DFT results

formula	symmetry	case	method	calculated band gap [eV]	measured
BiMgN$_{4}$SbZn	Pc, #7	+2% biaxial strain in the (001) plane	DSH	1.84	-
D03 trimanganese silicide	-	-1% uniaxial strain along [111]	v2-sregTM	0.00	unstrained Mn3Si (Fm-3m): band gap 0 eV (a metal, no gap)
La3Au3Sb4	I-43d	-	ωB97X	4.40	band gap 0.15 eV (polycrystal, optical reflectivity)
C$_{6}$H$_{22}$F$_{4}$N$_{2}$Sn	P-1, #2	-	DSH	9.26	-
Hf4AuGeC2	P-6m2	+3% biaxial strain in the (0001) plane, other dimensions held	HSE06 hybrid DFT	0.00	-
Re$_{2}$S$_{3}$Te$_{5}$Ti$_{2}$	P3m1, #156	-	HSE06 hybrid DFT	0.00	-
HfPtS$_{4}$	P-3m1, #164	-	rMGGAC	0.92	-
C$_{6}$H$_{8}$O$_{2}$	C2/c, #15	-	r²SCAN+D3(BJ)	2.81	-
C$_{4}$N$_{5}$S$_{3}$	P-1, #2	at 2 GPa	HSE06+D3(BJ)	0.00	-
Bi$_{2}$Li$_{2}$O$_{4}$Se$_{2}$Zr	I4/mmm, #139	-	HSE06+D3(BJ)	2.39	-
Cl$_{10}$Ge$_{4}$H$_{6}$Sn$_{4}$	P-1, #2	-	HSE06+D3	3.64	-
NiSc$_{5}$	C2/m, #12	at 8 GPa	DFT (PBEsol)	0.00	-
Cd$_{2}$STe	R3m, #160	R3m order with 25% unlike pairs	HSE06 hybrid DFT	0.87	-
HfSn2WSe8	P3m1	-	r2SCAN meta-GGA	0.00	-
CuNi$_{3}$Pt$_{4}$	P4/mmm, #123	at 2.5 GPa	HSE06 hybrid DFT	0.00	-
potassium metathiosilicate (K$_{2}$SiS$_{3}$)	C2/m, #12	-	HSE12s	3.84	-
AlIn$_{5}$P$_{5}$Sb	Pmm2, #25	+2% uniaxial strain along [100]	GLLB-SC	0.70	-
Cl$_{5}$MoORb$_{2}$	I4mm, #107	+1% biaxial strain in the (110) plane	DD-r²SCANH	4.65	-
CoFe$_{5}$Ga$_{2}$	Pbam, #55	-1.5% uniaxial strain along [100]	GAM	0.00	-
layered perovskite O$_{4}$Sr$_{2}$V	-	-	LAK	0.00	O4Sr2V (I4/mmm): band gap 0.2 eV (film, optical conductivity)
Mo$_{7}$Ni$_{2}$Rh	P3m1, #156	-	HSE06 hybrid DFT	0.00	-
Ni$_{2}$P$_{2}$Sr	I4/mmm, #139	+2.4% biaxial strain in the (110) plane	DFT-LDA	0.00	unstrained Ni2P2Sr (Immm): band gap 0 eV (a metal, no gap)
FeIr3	Pm-3m	+0.75% biaxial strain in the (111) plane	BEEF-vdW	0.00	-
C6H3Cl3	C2/c	at 3 GPa	DFT-LDA	3.09	-
AsS$_{3}$Si	C2/m, #12	-	HSE06 hybrid DFT	2.40	-
C$_{2}$H$_{10}$BN	P2$_{1}$/c, #14	at 3 GPa	DFT-LDA	6.60	-
Al$_{5}$Ga$_{2}$Sb$_{7}$	R3m, #160	-	r²SCAN+rVV10	0.90	-
BaCdP$_{2}$Sr	Cmc2$_{1}$, #36	on the lattice of BaSrZnP2	HSE06 hybrid DFT	1.64	-
Pt3HgIn2	P4/mmm	+4.5% biaxial strain in the (001) plane	DFT (PBEsol)	0.00	-
Cu$_{4}$STe$_{5}$Zr$_{2}$	Cm, #8	+4.5% biaxial strain in the (001) plane	evGW@r²SCAN	0.81	-
S$_{4}$SeTi	P2/m, #10	-	HSE06+D3	1.01	-
AgCoS$_{2}$	P6$_{3}$/mmc, #194	-	PBEsol+DMFT	0.45	-